Q: What does AM05 give for SrCaPt3Zn (space group R3m) (at a pressure of 5 GPa)?
A: The volume is 18.0 Å³/atom.

Q: What does MACE-MPA-0 (machine-learned potential) give for Cs2TeBr4I2 (space group I4/mmm)?
A: The volume is 43.5 Å³/atom.

Q: What does DFT (PBEsol) give for zinc molybdate (space group I41/a) (at a pressure of 8 GPa)?
A: The volume is 10.1 Å³/atom.
Measurements on ZnMoO4 (P-1) at ambient pressure find a volume of 14.27 Å³/atom (diffraction).

Q: What does r2SCAN meta-GGA give for NaLiTa2S4 (space group P-3m1) ((0001) in-plane biaxial strain of -1.5%)?
A: The volume is 16.3 Å³/atom.